1. Sc5PdNi4 [No. 123]: BEEF-vdW (remark: doubtful: it includes the strain energy of another functional's geometry) enthalpy of formation -0.58 eV per atom
2. LaRhNiGa2 [No. 129], (1 0 0) facet, 6.4 Å thin film: MACE-MPA-0 (machine-learned potential) surface energy per unit area 1.13 J/m²
3. HfPdAgAl [F-43m], Pb substituting for Al, 1 in 8: vdW-DF2 (remark: doubtful: it includes the strain energy of another functional's geometry) substitutional energy 1.59 eV
4. PbCd2SeTe2 [No. 8]: HSE12s computed min. direct gap 2.169 eV
5. RhCo [I41/amd], (110) surface, 7.7 Å film: DFT (PBEsol) surface energy per unit area 2.76 J/m²
6. ordered Mg0.75Zn0.25Ga [No. 2], neutral interstitial O, vs. pure elements, 32 atoms/cell: BEEF-vdW (remark: doubtful: it includes the strain energy of another functional's geometry) defect formation enthalpy ΔHf -3.71 eV
7. ordered GaP0.625As0.375 [No. 1]: r2SCAN meta-GGA unit-cell edge length a 3.913 Å, cell length b 8.737 Å, c-axis length 10.35 Å
8. Sc6BiSe3 [No. 11]: BEEF-vdW near-Fermi-level density of states (DOS, window half-width ≈ 0.4 eV) 0.720 states/eV per atom
9. Cr2Ti2NbN5 [I4mm], neutral N vacancy (next to 1 Cr, 4 Nb and 1 Ti), 50-atom cell: DFT (PBEsol) (remark: not the ground state) near-Fermi-level density of states (DOS, window half-width ≈ 0.4 eV) 0.527 states/eV per atom, spin polarisation in the vicinity of the Fermi level 17.82 %, maximum local spin moment 2.132 Bohr magnetons
10. Ta3Nb2Au [P4/mmm], neutral Ta vacancy (next to 4 Au, 4 Nb and 6 Ta), 24-atom cell, from the pure elements: HSE06 hybrid DFT (remark: doubtful: it includes the strain energy of another functional's geometry) defect formation enthalpy ΔHf 2.31 eV
11. PdAg2GaF6 [No. 2]: r²SCAN+SOC (remark: doubtful: it includes the strain energy of another functional's geometry) enthalpy of formation -1.76 eV per atom
12. GaAl2As3 [No. 31]: SevenNet-0 (machine-learned potential) enthalpy of formation -0.45 eV per atom
13. Cd3Zn2S3Te2 [No. 119], neutral Cd vacancy (next to 4 S), 30-atom simulation cell: r²SCAN+rVV10 computed width of the largest electronic gap close to EF 1.406 eV, computed E_gap (HOMO-LUMO) 0.000 eV
14. YGe2NbO6 [No. 38]: HSE06 hybrid DFT computed min. direct gap 4.310 eV
15. CaLa2AgAu5 [No. 38]: r2SCAN meta-GGA enthalpy of formation -0.75 eV per atom
16. Gd3CI3 [No. 11]: HSE06 hybrid DFT maximum local spin moment 7.114 Bohr magnetons
17. GeBiTe3 [No. 162], ultrathin sheet, 3-layer slab: DFT-LDA me* 0.08 m0
18. Pt4Sn [Imma], (001) surface, 7.3 Å film: DFT (PBEsol) workfunction 4.99 eV
19. La4Si3 [I-43d], neutral N interstitial, 28-atom cell, La-rich: r2SCAN meta-GGA defect formation enthalpy ΔHf -1.14 eV
20. GaAl6P6As [No. 160], neutral P vacancy (site 2 of 6), 42-atom simulation cell: r2SCAN meta-GGA average outward breathing displacement of the defect's nearest neighbours -0.158 Å, max. displacement of host atoms 0.528 Å
21. Zr3PtCu2Al3 [P-62m], (10-10) surface, 22.7 Å film: HSE06 hybrid DFT computed band gap 0.00 eV
22. SrCa3Au2P2 [No. 8]: r2SCAN meta-GGA (remark: doubtful) hole effective mass (harmonic mean over directions) 1.408 m0
23. Ba3As2S8 [No. 164]: DFT (PBEsol) me* 0.34 m0
24. 4H-tin disulfide, I replacing S (site 2 of 2), sublattice concentration 1/16: MS1 computed width of the largest electronic gap close to EF 1.491 eV, computed E_gap (HOMO-LUMO) 0.000 eV; vs expt.: undoped SnS2 (4-layer polytype, P63mc): band gap 2.22 eV (optical absorption)